Calculations on HgSe2TeZn2 (space group No. 8) with HSE06 hybrid DFT yield a formation enthalpy of -0.58 eV atom⁻¹.
Calculations on Na3PTe4 (space group No. 217) with DFT (PBEsol) yield a formation enthalpy of -0.47 eV atom⁻¹.
With r2SCAN meta-GGA, we obtain for Cl2H4LuS4Y (space group No. 6) a formation enthalpy of -1.32 eV atom⁻¹.
Calculations on Br6Cs2Pb (space group No. 225) with DFT-LDA (remark: doubtful: it includes the strain energy of another functional's geometry) yield a formation enthalpy of -1.40 eV atom⁻¹.
Calculations on Ba2HgIn (space group No. 225) with PET-OMAD-S (machine-learned potential) yield a formation enthalpy of -0.47 eV atom⁻¹.
With HSE06 hybrid DFT, we obtain for CNRu2W2 (space group No. 119) (remark: doubtful: it includes the strain energy of another functional's geometry) a formation enthalpy of 0.25 eV atom⁻¹.
Calculations on InLu2S (space group No. 166) with HSE06 hybrid DFT yield a formation enthalpy of -1.26 eV atom⁻¹.
Calculations on NiAs-type CuSn (space group No. 194) with GAM yield a formation enthalpy of 0.14 eV atom⁻¹.
Calculations on Co2GaV (space group No. 123) with SevenNet-l3i5 (machine-learned potential) yield a formation enthalpy of -0.19 eV atom⁻¹. In the lab, Co2GaV (Fm-3m) shows a formation enthalpy of -113.6 kJ/mol (powder, 298 K, high-temperature direct synthesis calorimetry).
Calculations on Lu2Te3 (space group No. 11) with PET-MAD-S 1.6 (machine-learned potential) yield a formation enthalpy of -1.55 eV atom⁻¹.
Calculations on Mg3MnSe4 (space group No. 111) with r2SCAN meta-GGA yield a formation enthalpy of -1.33 eV atom⁻¹.
Calculations on O4SbTa (space group No. 30) with HSE06 hybrid DFT yield a formation enthalpy of -2.15 eV atom⁻¹.
With DFT-LDA, we obtain for Ge3Y (space group No. 221) a formation enthalpy of -0.49 eV atom⁻¹.
With DFT-LDA, we obtain for H4La2S (space group No. 166) a formation enthalpy of -1.19 eV atom⁻¹.
With DFT (PBEsol), we obtain for In8P7As (space group R3m) a formation enthalpy of -0.20 eV atom⁻¹.
Calculations on S2Se4TiZr2 (space group No. 12) with BEEF-vdW yield a formation enthalpy of -1.34 eV atom⁻¹.